{"formula": "brannerite-type manganese metavanadate", "experiment": "a = 9.301, b = 3.532, c = 6.752 Å (powder XRD, on the paper's own axes)", "xc": "PBEsol", "density [g/cm³]": 4.316, "mean distance to the nearest neighbour [Å]": 1.760, "lattice constant a [Å]": 9.258, "lattice constant b [Å]": 3.493, "lattice constant c [Å]": 6.560, "β of the conventional cell [°]": 113.5}
{"formula": "PbSnNF", "case": "2D form", "xc": "PBE", "remark": "doubtful", "electron affinity [eV]": 4.85}
{"formula": "tetragonal FeMnAs", "sg": "P4_2/nmc", "case": "on the lattice of LiMnAs", "xc": "PBEsol", "calculated band gap [eV]": 0.00}
{"formula": "monoclinic HfW2TiSi4", "sg": "Pm", "xc": "PBEsol", "density of states within about 0.4 eV of the Fermi level [states/eV per atom]": 0.562}
{"formula": "tetragonal BaLiTeF", "sg": "P4/nmm", "xc": "PBE+D3(BJ)", "bulk modulus [GPa]": 42}
{"formula": "Tl2TeCl6", "sg": "Fm-3m", "case": "+2% uniaxial strain along [001]", "xc": "GW (G0W0 from PBE)", "calculated smallest direct gap [eV]": 3.661}
{"formula": "Fe4RhCo3", "sg": "P4/mmm", "case": "at 6 GPa", "xc": "PBEsol", "density of states within about 0.2 eV of the Fermi level [states/eV per atom]": 0.826, "spin polarisation near the Fermi level [%]": -60.59, "largest spin moment on one atom [μB]": 2.787}
{"formula": "fluorite-type CoSi2", "sg": "Fm-3m", "case": "-1.5% biaxial strain in the (001) plane", "xc": "r2SCAN", "density of states within about 0.2 eV of the Fermi level [states/eV per atom]": 0.321, "mean Fermi velocity [10⁵ m/s]": 7.895}
{"formula": "SnO2", "sg": "P42/nmc", "experiment": "SnO2 (P42/mnm): volume = 11.92 Å³/atom (diffraction)", "xc": "SevenNet-l3i5 (machine-learned potential)", "volume [Å³/atom]": 11.9}
{"formula": "Sb2Se2Te", "sg": "R-3m", "case": "+3% biaxial strain in the (0001) plane, other dimensions held", "xc": "GW (G0W0 from PBE)", "calculated band gap [eV]": 0.41}
{"formula": "WSSe", "case": "2D form, +0.8% biaxial strain in its plane", "xc": "PBEsol", "energy relative to the unstrained cell [meV/atom]": 1.836, "mean in-plane stress, positive in tension [N/m]": 1.308}
{"formula": "GeSi5C6", "sg": "P31m", "case": "+1% biaxial strain in the (10-10) plane, other dimensions held", "xc": "HSE06", "calculated smallest direct gap [eV]": 3.224}
{"formula": "orthorhombic ordered Sn0.25Si0.75O2", "sg": "Cmmm", "case": "on the lattice of GeSi3O8", "xc": "r2SCAN", "calculated band gap [eV]": 5.31}
{"formula": "rocksalt titanium nitride", "case": "-3% uniaxial strain along [001]", "xc": "PBEsol", "density of states within about 0.2 eV of the Fermi level [states/eV per atom]": 0.391, "mean Fermi velocity [10⁵ m/s]": 7.484, "energy relative to the unstrained cell [meV/atom]": 18.59, "uniaxial stress, positive in tension [GPa]": -21.91}
{"formula": "rhombohedral HgZnSTe", "sg": "R3m", "case": "at 6 GPa", "xc": "PET-MAD-S 1.6 (machine-learned potential)", "volume [Å³/atom]": 24.7}
{"formula": "tetragonal MoWO5", "sg": "I4mm", "xc": "PET-OMAD-S (machine-learned potential)", "volume [Å³/atom]": 17.5}
{"formula": "cubic zirconium disulfide", "sg": "Fm-3m", "xc": "PBEsol", "lowest optical phonon at the zone centre (negative if imaginary) [cm⁻¹]": 154.3}
{"formula": "monoclinic Zr2Ti2NbN5", "sg": "C2/m", "case": "-3% biaxial strain in the (001) plane", "xc": "PBEsol", "volume [Å³/atom]": 10.2}
{"formula": "tetragonal Pb4SnSe5", "sg": "I4/mmm", "xc": "r2SCAN", "remark": "doubtful: it includes the strain energy of another functional's geometry", "energy of formation [eV/atom]": -0.64}
{"formula": "monoclinic Ti2TaNbSi8", "sg": "Cm", "case": "-0.5% uniaxial strain along [001]", "xc": "PBEsol", "longest distance from Si to its first shell of neighbours [Å]": 2.761, "mean transverse strain [%]": 0.110}
{"formula": "B1 niobium carbide", "case": "+0.75% biaxial strain in the (001) plane", "xc": "MEAM (force field)", "lowest optical phonon at the zone centre (negative if imaginary) [cm⁻¹]": 519.1}
{"formula": "monoclinic WTa3N4", "sg": "P2/m", "xc": "PET-OMat-S (machine-learned potential)", "bulk modulus [GPa]": 343}
{"formula": "orthorhombic Cr2PBr2I", "sg": "Pmm2", "case": "spins alternating (110) planes", "xc": "rev-vdW-DF2", "calculated band gap [eV]": 0.00}
{"formula": "calcite-type iron borate", "sg": "R-3c", "case": "spins ferromagnetic", "experiment": "FeBO3 (R-3c): ordered moment = 4.7 μB (for Fe, at 77 K)", "xc": "r2SCAN", "largest spin moment on one atom [μB]": 4.212}